First-principles data

According to DFT-HSE06, rhombohedral FrOsF6 [R-3m] (+2% biaxial strain parallel to (10-10)) (remark: without LO-TO splitting) has a highest zone-center phonon of 691 cm⁻¹.
At the DFT-PBEsol level, rhombohedral zinc(II) oxide (ZnO) [R3m] (remark: without LO-TO splitting) shows a highest zone-center phonon of 538 cm⁻¹. As measured, ZnO (P63mc) has a highest zone-centre phonon of 551.7 cm⁻¹ (single crystal, 10 K, inelastic neutron scattering).
At the DFT-r2SCAN level, tetragonal In4BiSb2Se [I-42m] (+1% biaxial strain parallel to (100)) (remark: without LO-TO splitting) shows a highest zone-center phonon of 164 cm⁻¹.
At the DFT-HSE06 level, LuScB2O6 [R-3] (-0.5% uniaxial strain along [0001]) (remark: without LO-TO splitting) shows a highest zone-center phonon of 1266 cm⁻¹.
According to MACE-MPA-0 (machine-learned potential), tetragonal SrMg2Sn2 [I4/mmm] (+1.2% [110] uniaxial strain) (remark: without LO-TO splitting) has a highest zone-center phonon of 223 cm⁻¹.
At the DFT-r2SCAN level, VCrIr3Mn3 [P-6m2] (remark: doubtful: a missing or small moment may come from starting with too little spin, or none; without LO-TO splitting) shows a highest zone-center phonon of 283 cm⁻¹.
At the MACE-MPA-0+D3(BJ) (machine-learned potential) level, monoclinic GeCu2O4 [C2/c] (-1.2% [100] uniaxial strain) (remark: without LO-TO splitting) shows a highest zone-center phonon of 668 cm⁻¹.
According to SOGGA11, rhombohedral SrSnF6 [R-3] (remark: doubtful; without LO-TO splitting) has a highest zone-center phonon of 523 cm⁻¹.
According to DFT-r2SCAN, rhombohedral ordered Mg0.6Zn0.4S0.6Se0.4 [R3m] (-1.5% [1-100] uniaxial strain) (remark: without LO-TO splitting) has a highest zone-center phonon of 392 cm⁻¹.
At the DFT-r2SCAN level, tetragonal strontium orthoplumbate (Sr2PbO4) [I4/mmm] (at the lattice parameters of Sr2GeO4) (remark: without LO-TO splitting) shows a highest zone-center phonon of 1075 cm⁻¹.
According to SevenNet-0 (machine-learned potential), orthorhombic WTiV2C4 [Pmm2] (remark: without LO-TO splitting) has a highest zone-center phonon of 626 cm⁻¹.
At the r2SCAN+D3(BJ) level, hexagonal LaFBr2 [P6_3/mmc] (+1.5% [11-20] uniaxial strain, lateral dimensions fixed) (remark: without LO-TO splitting) shows a highest zone-center phonon of 300 cm⁻¹.
At the DFT-HSE06 level, SrMgCu2Zn2 [P-3m1] (remark: without LO-TO splitting) shows a highest zone-center phonon of 240 cm⁻¹.
At the DFT-PBEsol level, monoclinic ordered Sc0.25In0.25Al0.5N [P2/m] (remark: without LO-TO splitting) shows a highest zone-center phonon of 657 cm⁻¹.
At the vdW-DF-C09 level, cubic aluminum monotelluride (AlTe) [Fm-3m] (-0.75% [001] uniaxial strain) (remark: without LO-TO splitting) shows a highest zone-center phonon of 154 cm⁻¹.
At the DFT-r2SCAN level, WC-type molybdenum phosphide (shear strain of +4.5% between the [0001] and [11-20] directions) (remark: without LO-TO splitting) shows a highest zone-center phonon of 443 cm⁻¹. Experiment gives unstrained MoP (P-6m2) a highest zone-centre phonon of 409 cm⁻¹ (single crystal, Raman at room temperature).
At the MACE-MPA-0 (machine-learned potential) level, rhombohedral dimolybdenum nitride (Mo2N) [R-3m] (remark: without LO-TO splitting) shows a highest zone-center phonon of 497 cm⁻¹.
At the DFT-PBEsol level, monoclinic In2BBi3 [Cm] (remark: without LO-TO splitting) shows a highest zone-center phonon of 509 cm⁻¹.
According to DFT-r2SCAN, antifluorite magnesium silicide (remark: without LO-TO splitting) has a highest zone-center phonon of 286 cm⁻¹. In experiments on it, the highest zone-centre phonon is 267 cm⁻¹ (at 300 K).
At the DFT-PBEsol level, rhombohedral LaRhSi2 [R-3m] (remark: without LO-TO splitting) shows a highest zone-center phonon of 327 cm⁻¹.
At the DFT-r2SCAN level, trigonal mercuric telluride (HgTe) [P3_221] (shear strain of +1.2% between the [11-20] and [0001] directions) (remark: without LO-TO splitting) shows a highest zone-center phonon of 177 cm⁻¹. When HgTe (zinc blende, F-43m) is measured, the highest zone-centre phonon is 116 cm⁻¹ (film, 1.5 K, resonant Raman scattering).
According to SevenNet-l3i5 (machine-learned potential), rhombohedral In4GaN4Sb [R3m] (remark: without LO-TO splitting) has a highest zone-center phonon of 594 cm⁻¹.
At the DFT-PBEsol level, MAX-phase Zr2GaC (remark: without LO-TO splitting) shows a highest zone-center phonon of 580 cm⁻¹.
At the r2SCAN+D3(BJ)-ATM level, rhombohedral NaGeCl3 [R3c] (+2.25% biaxial strain parallel to (0001)) (remark: without LO-TO splitting) shows a highest zone-center phonon of 302 cm⁻¹.